DFT results

Calculations on Ga3PAs2 (P3m1) (-1% uniaxial strain along [1-100]) with MACE-MPA-0 (machine-learned potential) yield a volume of 23 Å³/atom.

Calculations on InGa3AlP5 (R3m) with PBE yield a volume of 22 Å³/atom.

With PBEsol, we obtain for BaAl₂TiO₆ (R32) a hole mass (harmonic mean over directions) of 0.938 m_e.

With PBEsol, we obtain for Y5Ni2Bi (I4/mcm) (remark: doubtful: the average over energy may be far from the value at the Fermi level itself, and can even change the other way) a density of states within about 0.4 eV of the Fermi level of 1.037 states/eV per atom.

Calculations on CdSnO₃ (C2/m) (-1% biaxial strain in the (001) plane) with PBE yield an electron effective mass of 0.17 m_e.

With PBE, we obtain for Ba₃HfTi₂O₉ (Pmm2) (-1.2% biaxial strain in the (100) plane) a longest distance from Ba to its first shell of neighbours of 3.016 Å and a strain normal to the (100) plane of 0.739 %.

With PBEsol, we obtain for a sheet of ZrHf₃S₈ an electron affinity of 5.2 eV.

With HSE06@PBE, we obtain for TlSnF₃ (Pm3̄m) a theoretical band gap of 0.9 eV.

Calculations on Ga₃AlO₆ (R3) (+0.8% biaxial strain in the (0001) plane) with r2SCAN+D4 yield a theoretical band gap of 4.1 eV. Experiment gives Al0.5Ga1.5O3 (alloy, monoclinic beta, C2/m) a band gap of 5.15 eV (film, XPS energy loss onset).

With B3LYP, we obtain for ScGaAl₂N₄ (P4̄2m) (-0.8% biaxial strain in the (001) plane) a theoretical smallest direct gap of 5.262 eV.

Calculations on Co₃Ni₂Si₁₀ (Immm) with PBEsol yield a formation energy of -0.6 eV/atom.

Calculations on HfVN₂ (P6̄m2) with r2SCAN yield a density of states within about 0.2 eV of the Fermi level of 0.626 states/eV per atom and a mean Fermi velocity of 3.780 10⁵ m/s.

Calculations on CdZn₂O₃ (Cm) with PBE+D3 yield a theoretical band gap of 0.4 eV.

Calculations on SnO₂ (P6₂22) with r2SCAN (remark: without LO-TO splitting) yield a highest zone-center phonon of 923 cm-1. Experiment gives SnO2 (rutile, P42/mnm) a highest zone-centre phonon of 782 cm⁻¹ (single crystal, B2g, Raman active).

Calculations on CSi₉ (I4̄m2) with GFN1-xTB (tight binding) yield an elastic constant C44 of 64.56 GPa.

With PBE, we obtain for a sheet of PtS₂ (on the lattice of PtSe2) an electron affinity of 4.9 eV.